BFe, slab model of the (001) surface, ≈8 Å thick, Fe → Mn substitution at the outermost Fe sites / PBE / magnetic moment per atom: 1.0 Bohr magnetons per atom
4H-Ge(0001) surface, 13.2 Å thick hydrogen-passivated film / PBEsol / E$_{vac}$ − E$_{CBM}$: 4.1 eV
C54-Si$_{2}$Ti(001) surface, 10.6 Å thick film / vdW-DF-C09 (remark: doubtful: it includes the strain energy of another functional's geometry) / specific surface energy: 2.4 J/m^2
scheelite-type MoO$_{4}$Pb / r2SCAN / reciprocal of the direction-averaged inverse hole effective mass: 1.346 mₑ
NbSSe (P63mc), sheet, 2 layers / PBE+D3(BJ) / calculated energy band gap: 0.0 eV
Al$_{4}$CoNiRu$_{2}$ (Cmmm) / r2SCAN / electronic density of states near the Fermi level (within about 0.4 eV): 0.450 states/eV per atom
Se$_{2}$Ta (P6$_{3}$/mmc), nanosheet, thickness of 3 layers / r²SCAN+D3(BJ)-ATM+SOC / workfunction: 5.5 eV; vs observed: Se2Ta (P63/mmc): work function 5.5 eV (film, 4 layers, in-situ ultraviolet photoemission)
Al$_{2}$As$_{5}$Ga$_{4}$Sb (P3m1), substitutional Ge impurity at the As site (Ge$_{\mathrm{As}}$) (site 2 of 5), 1 in every 15 substituted / SevenNet-l3i5 (machine-learned potential) / substitution energy E$_{sub}$: 1.1 eV
As$_{3}$Cd$_{2}$PSn$_{2}$ (C2) / PET-OMAD-S (machine-learned potential) / enthalpy of formation: -0.1 eV atom⁻¹
ordered InSb$_{0.5}$As$_{0.5}$ (P$\bar{4}$m2) / PBE / theoretical density: 5.362 g/cc / mean nearest-neighbour (NN) spacing: 2.749 Å / average distance between Sb and its 4 nearest neighbours: 2.840 Å / average distance between As and its 4 nearest neighbours: 2.718 Å
CoSBr (Pmmn), sheet, 1 layer / r2SCAN / ionization energy: 6.0 eV
AlAsInP (Pm) / PBEsol / cell volume per atom: 24 Å³/atom